DFT results

rocksalt indium(III) arsenide in #225 was studied in PBEsol, where its theoretical density equals 7.009 g/cm³, its average nearest-neighbor distance equals 2.822 Å, its lattice constant a equals 5.644 Å and its mean bond length between the In site and its 6 nearest neighbours equals 2.822 Å. Experimentally, InAs (phase not stated) has a density of 5.67 g/cm³ (single crystal, 4 K). Within r²SCAN, HfTiVN3 in P3m1 (at 8 GPa) is found to have a computed electronic band gap of 0.00 eV. Within PBEsol, AlInO3 in #167 is found to have a lowest zone-centre optic mode frequency (negative when imaginary) of -139.0 cm^-1, a mean electronic dielectric constant ε_∞ of 4.537, an orientationally averaged refractive index in the long-wavelength limit of 2.130 and an optical anisotropy Δn (n_e − n_o) of -0.031. Within PBEsol, MgCdSSe in #156 is found to have a cell volume per atom of 25.4 Å³/atom. Within PBEsol, ScIn2AlN4 in Cmmm is found to have a computed electronic band gap of 1.05 eV. Within PBEsol, wurtzite aluminum arsenide in #186 (-2% biaxial strain in the (10-10) plane) is found to have a lowest zone-centre optic mode frequency (negative when imaginary) of 60.47 cm^-1. GdZn in Pm-3m was studied in CHGNet 0.3.0 (machine-learned potential) (remark: without LO-TO splitting), where its maximum zone-center phonon frequency (no LO-TO splitting) equals 94 cm^-1. Within CHGNet 0.3.0 (machine-learned potential), NiRhCo2P2 in #189 is found to have a cell volume per atom of 11.7 Å³/atom. Within r²SCAN, MoTaSi2 in Pmm2 (at 2.5 GPa) is found to have a lattice constant a of 4.536 Å, a b of 7.578 Å, a c lattice constant of 6.834 Å, a theoretical density of 9.417 g/cm³, an average nearest-neighbor distance of 2.522 Å and a mean radius of the first coordination shell around the molybdenum site of 2.710 Å. Within r²SCAN, In2GaAlO6 in Cm (+1% biaxial strain in the (001) plane) is found to have a longest In bond length in the first coordination shell of 2.307 Å and a strain perpendicular to the (001) plane of -0.854 %. InCaAs in #189 was studied in revPBE, where its density of states at the Fermi level equals 0.518 states/eV per atom. Within rigid-ion Morse (force field), ordered Sn0.5Ge0.5O2 in #31 (-3% biaxial strain in the (010) plane) is found to have an energy relative to the unstrained structure of 24.46 meV/atom and an average in-plane normal stress (+ tensile, − compressive) of -12.59 GPa. Within SevenNet-0 (machine-learned potential), Cd3PbSe4 in #160 is found to have a heat of formation of -0.58 eV atom⁻¹. Within LDA, Fe2BiTiO6 in #146 is found to have a magnetic moment per atom of 0.02 μ_B/atom. Within MACE-MPA-0 (machine-learned potential), barium aluminum tantalate (Ba2AlTaO6) in #225 is found to have a bulk elastic modulus of 160 GPa. 1T-TiSe2 in P-3m1 (+1% biaxial strain in the (0001) plane) was studied in LDA, where its density of states within about 0.2 eV of the Fermi energy equals 0.325 states/eV per atom, its mean Fermi velocity ⟨v_F⟩ equals 4.038 10⁵ m/s, its energy relative to the unstrained structure equals 1.733 meV/atom and its average in-plane normal stress (+ tensile, − compressive) equals 1.470 GPa. Sr2HfRuO6 in I4/m (+2% biaxial strain in the (001) plane, other dimensions held) was studied in PBE, where its magnetic moment per atom equals 0.20 μ_B/atom. Within r²SCAN, Zn3CdMg2O6 in #47 (+0.8% biaxial strain in the (001) plane) is found to have a lattice constant a of 3.079 Å, a b of 4.421 Å, a c lattice constant of 9.159 Å, a theoretical density of 6.036 g/cm³, an average nearest-neighbor distance of 2.122 Å and a min. O–1NN distance of 2.083 Å. fluorite cadmium(II) fluoride (-2% biaxial strain in the (111) plane) was studied in PET-OMat-S (machine-learned potential), where its cell volume per atom equals 13.7 Å³/atom. Measurements on unstrained CdF2 (Fm-3m) find a volume of 13.03 Å³/atom (diffraction). Within GFN1-xTB (tight binding), PbGeSi4N8 in #216 is found to have a harmonic average of the effective mass of holes over crystal directions of 0.536 m0, a G_VRH of 133.9 GPa, a modulus of elasticity (Hill average) of 324.6 GPa, an elastic tensor component C11 of 336.1 GPa and an elastic tensor component C12 of 113.9 GPa. Within LDA (VWN), an ultrathin sheet of chromium diselenide (CrSe2) (+1% uniaxial strain in its plane, at right angles to a shortest lattice vector) is found to have a magnetic moment per atom of 0.71 μ_B/atom. MnAs2FeO6 in #146 (on the lattice of MnSb2FeO6) was studied in PBE, where its average nearest-neighbor distance equals 1.873 Å and its mean bond length between the As site and its 3 nearest neighbours equals 1.857 Å. Within AM05, NbTiO4 in #65 (at 4 GPa) is found to have a density of states within about 0.2 eV of the Fermi energy of 0.545 states/eV per atom. Within PBE+D3(BJ), VWSe4 in P-6m2 is found to have a heat of formation of -0.62 eV atom⁻¹. ordered Sn0.2Si0.3Ge0.5 in #119 (-1.2% biaxial strain in the (001) plane) was studied in rSCAN (remark: doubtful), where its energy relative to the unstrained structure equals 2.912 meV/atom. Within r²SCAN, zirconium germanate (ZrGeO4) in #65 is found to have an electron effective mass of 0.41 m0. Within PBE+U, Sr2MnSn2O7 in P-421m is found to have a magnetic moment per atom of 0.00 μ_B/atom. Within PBEsol, Cu3Au-type InPt3 is found to have a theoretical density of 18.26 g/cm³, an average nearest-neighbor distance of 2.823 Å, a lattice constant a of 3.993 Å and a mean bond length between the Pt site and its 12 nearest neighbours of 2.823 Å. In the lab, it shows a density of 18.33 g/cm³ (yixunite, given as specific gravity) and a = 3.988 Å (diffraction). Within HSEsol, MnSe in R-3m is found to have a magnetic moment per atom of 0.00 μ_B/atom. Within PBE, In4BaSi3 in #123 is found to have a lowest zone-centre optic mode frequency (negative when imaginary) of 38.72 cm^-1. BaSrHfTiO6 in F-43m was studied in WC, where its heat of formation equals -3.34 eV atom⁻¹. Within PBE, Hg4Zn4S7Se in P3m1 (-1.5% uniaxial strain along [0001]) is found to have a lattice constant a of 4.069 Å, a c lattice constant of 26.45 Å, a theoretical density of 5.987 g/cm³, an average nearest-neighbor distance of 2.444 Å, a min. Zn–1NN distance of 2.335 Å and a longest Zn bond length in the first coordination shell of 2.483 Å.